Simulation summary

Compound; Space group; System; experimental value; Theory; Remark; Result
HfZrCGe; P-6m2; -; -; optB88-vdW; -; density of states N(E) averaged over approximately E_F ± 0.2 eV 0.357 states/eV per atom
chalcopyrite BeSiAs2; -; -; -; SOGGA; doubtful; "average high-frequency dielectric constant 11.07; directionally averaged long-wavelength refractive index 3.328"
Sr2PdLiN; P4/mmm; -; -; PET-MAD-S 1.6 (machine-learned potential); without LO-TO splitting; highest Γ-point phonon frequency 602 cm⁻¹
Ba3OSe2; P-3m1, no. 164; -; -; MACE-MPA-0 (machine-learned potential); -; "G_H 15.31 GPa; VRH Young's modulus 40.66 GPa; C11 56.72 GPa; C12 38.76 GPa; C13 25.47 GPa; C33 62.65 GPa"
RhW; Pmma, no. 51; (010)-plane biaxial strain: +1.2%; -; PET-OMat-S (machine-learned potential); -; "energy difference ΔE with respect to the unstrained lattice 6.778 meV atom⁻¹; average in-plane stress (tensile positive) 6.083 GPa"
Al3AgRu4Ti2; P4mm, no. 99; -; -; DFT-PBEsol; -; "C33 231.3 GPa; C44 89.91 GPa; ν_VRH 0.291; isotropic aggregate V_P 6.118 km s⁻¹; polycrystalline shear wave velocity 3.320 km s⁻¹; Debye temperature from elastic wave velocities 456.0 K"
B2AsSb; R3m, no. 160; in the B2PSb lattice; -; DFT-r2SCAN; -; "average nearest-neighbor distance 2.084 Å; mean distance d_avg of the 4 nearest atoms from the As site 2.085 Å"
MgRb2CsBr5; Immm, no. 71; (100)-plane biaxial strain: +1.5%; -; DFT-r2SCAN; without LO-TO splitting; highest Γ-point phonon frequency 242 cm⁻¹
Ta; Im-3m, no. 229; uniaxial strain ε = -1% along [001]; unstrained Ta (Im-3m): volume 18.01 Å³/atom (diffraction); LAK; -; cell volume per atom 19.0 A^3/atom
CaSe3; Aea2, no. 41; -; -; DFT-PBEsol; without LO-TO splitting; highest Γ-point phonon frequency 255 cm⁻¹
hexagonal ZrP; -; -; -; DFT-HSE06; -; computed bandgap 0.00 eV
V2Ag5Au3; Amm2; -; -; DFT-r2SCAN; -; "theoretical density 12.00 g/cm³; average nearest-neighbor distance 2.841 Å; unit cell dimension a 4.080 Å; b-axis length 4.101 Å; lattice constant c 20.38 Å; avg. distance from Au to its 12 NNs 2.901 Å"
ordered PtTe0.5S1.5; P-3m1, no. 164; -; -; r2SCAN+D3(BJ); -; max. Γ phonon freq. (computed cell) 344.9 cm⁻¹
BiAg2AsO6; C2, no. 5; uniaxial strain ε = +2.4% along [100]; -; AM05; -; computed bandgap 0.00 eV
ordered Mg0.25Cd0.75Se0.5Te0.5; Amm2, no. 38; -; -; DFT-PBEsol; -; bulk elastic modulus 45 GPa
Au4AgSr2Sb3; P-4m2, no. 115; in the Ba2AgAu4Sb3 lattice; -; r2SCAN+SOC; -; computed bandgap 0.00 eV
Mn3WMo2Nb3Ta3; Imm2, no. 44; -; -; r2SCAN+rVV10; -; "density of states N(E) averaged over approximately E_F ± 0.4 eV 0.634 states/eV per atom; ΔH_mix relative to TaNbMoMn (F-43m) and TaNbWMn (F-43m) -0.449 meV atom⁻¹"
CdAu2GeTe4; I-42m, no. 121; -; -; PET-MAD-S 1.6 (machine-learned potential); -; cell volume per atom 31.6 A^3/atom
Ba3Sb2O8; R-3m; -1.2% biaxial strain in the (0001) plane; -; DFT-r2SCAN; -; cell volume per atom 17.3 A^3/atom
CaGeCl4; C2/m; -; -; r2SCAN+rVV10; -; "unit cell dimension a 13.46 Å; b-axis length 3.975 Å; lattice constant c 6.904 Å; theoretical density 2.662 g/cm³; average nearest-neighbor distance 2.686 Å; lattice parameter β (conventional cell) 120.7 degrees"
AuBaSi; Pmma, no. 51; -; -; rSCAN; doubtful: it includes the strain energy of another functional's geometry; formation energy per atom -0.60 eV atom⁻¹
VNi6Bi; P4/mmm; -; -; SevenNet-0 (machine-learned potential); -; cell volume per atom 12.5 A^3/atom
ordered WNbGe1.5Si2.5; P4mm, no. 99; -; -; r2SCAN+rVV10; -; density of states N(E) averaged over approximately E_F ± 0.4 eV 0.245 states/eV per atom
wurtzite MgSe; -; uniaxial strain ε = +1.5% along [1-100]; unstrained MgSe (zinc blende, F-43m): band gap 4.05 eV (300 K); DFT-HSE06; -; computed bandgap 3.58 eV
SnMgGe2O6; R3, no. 146; -; -; r2SCAN+rVV10; -; computed bandgap 3.27 eV
YFe2Al2C; P4/mmm; -; -; PBEsol+DMFT; -; computed bandgap 0.00 eV
WSr3O6; C2/m, no. 12; -; -; r2SCAN+D3(BJ)-ATM; doubtful: it includes the strain energy of another functional's geometry; formation energy per atom -3.01 eV atom⁻¹
Ca2ThTe2S2; Cmmm; -; -; r2SCAN+D3(BJ)-ATM; -; m_e* 0.35 m₀
PbCdAg2Te4; I-42m, no. 121; -; -; DFT (LDA); -; "C33 56.12 GPa; C44 17.98 GPa; ν_VRH 0.379; isotropic aggregate V_P 3.101 km s⁻¹; polycrystalline shear wave velocity 1.367 km s⁻¹; Debye temperature from elastic wave velocities 143.4 K"
GaNbF6; P312, no. 149; (0001)-plane biaxial strain: +0.8%; -; DFT-HSE06; -; computed bandgap 4.18 eV
Sr2CAs2ClBr; Cm, no. 8; -1.5% uniaxial deformation along [010], cell otherwise fixed; -; DFT-HSE06; -; computed bandgap 1.79 eV
AuAsTe4; C2/m, no. 12; uniaxial strain ε = -1.5% along [100]; -; DFT-PBEsol; -; computed bandgap 0.00 eV